Compound & Space group & measured & Method & ΔE$_f$ [eV/atom] \\
\hline
C16 Zr$_2$Ni & I4/mcm & formation enthalpy = -112 kJ/mol (powder, calorimetry) & GGA-PBE & -0.34 \\
Pb$_5$S$_2$I$_6$ & C2/m & - & r2SCAN-L & -0.73 \\
Ba$_2$SmInSe$_5$ & Cmc2$_1$ & - & BLYP & -1.70 \\
tetragonal AuCsBr3 perovskite & - & - & r2SCAN0 & -1.08 \\
lanthanum hexaboride (LaB$_6$) & Pm$\bar{3}$m & formation enthalpy = -400 kJ/mol (cubic hexaboride) & AM05 & -0.56 \\
chalcopyrite magnesium silicon diphosphide & - & - & HSE06 hybrid DFT & -0.50 \\
lithium fluoride (LiF) & - & formation enthalpy = -612.1 kJ/mol (cubic, 298 K) & r2SCAN meta-GGA & -3.18 \\
alpha-caesium antimony chloride & P321 & - & optB86b-vdW & -1.65 \\
monoclinic potassium ytterbium double tungstate & - & - & r2SCAN meta-GGA & -2.67 \\
rhombohedral antimony(III) iodide & R$\bar{3}$ & formation enthalpy = -100.4 kJ/mol (298 K) & PET-MAD (a learned potential that was trained on r2SCAN), at its own relaxed structure and not DFT's & -0.39 \\
Li$_3$NiCoMnO$_6$ & C2 & - & r2SCAN+U & -1.86 \\
C15 ZrFe$_2$ & Fd$\bar{3}$m & formation enthalpy = -0.2591 eV/atom (298.15 K, value recommended from a review of earlier thermodynamic measurements) & B3LYP & -0.14 \\